According to r²SCAN, Ba1 Ca2 O3 in P3̄m1, #164 (remark: without LO-TO splitting) has a highest phonon wavenumber at q = 0 (without LO–TO splitting) of 490 1/cm.
According to HSE06, Bi2WO6 in Aea2 (remark: without LO-TO splitting) has a highest phonon wavenumber at q = 0 (without LO–TO splitting) of 1007 1/cm. Measurements on Bi2WO6 (orthorhombic Aurivillius, Pca21) find a highest zone-centre phonon of 816 cm⁻¹ (powder, 300 K, Raman).
According to r²SCAN, Bi1 Nb1 O4 in P1̄, #2 (remark: without LO-TO splitting) has a highest phonon wavenumber at q = 0 (without LO–TO splitting) of 884 1/cm. When it is measured, the highest zone-centre phonon is 900 cm⁻¹ (powder, Raman scattering at room temperature).
According to r²SCAN+rVV10, Ag2 Ge1 Mg1 Se4 in I4̄, #82 (remark: without LO-TO splitting) has a highest phonon wavenumber at q = 0 (without LO–TO splitting) of 287 1/cm.
According to r²SCAN, cubic spinel ZnIn₂O₄ (remark: without LO-TO splitting) has a highest phonon wavenumber at q = 0 (without LO–TO splitting) of 595 1/cm.
At the r²SCAN level, Ba1 Co1 Nd2 O5 in Immm, #71 (remark: without LO-TO splitting) shows a highest phonon wavenumber at q = 0 (without LO–TO splitting) of 698 1/cm.
At the HSE06 level, orthorhombic PbZrO₃ (remark: without LO-TO splitting) shows a highest phonon wavenumber at q = 0 (without LO–TO splitting) of 789 1/cm.
According to r²SCAN, Ho1 O4 V1 in I4₁/a, #88 (remark: without LO-TO splitting) has a highest phonon wavenumber at q = 0 (without LO–TO splitting) of 849 1/cm. In experiments on Ho1 O4 V1 (I41/amd), the highest zone-centre phonon is 891 cm⁻¹ (Raman).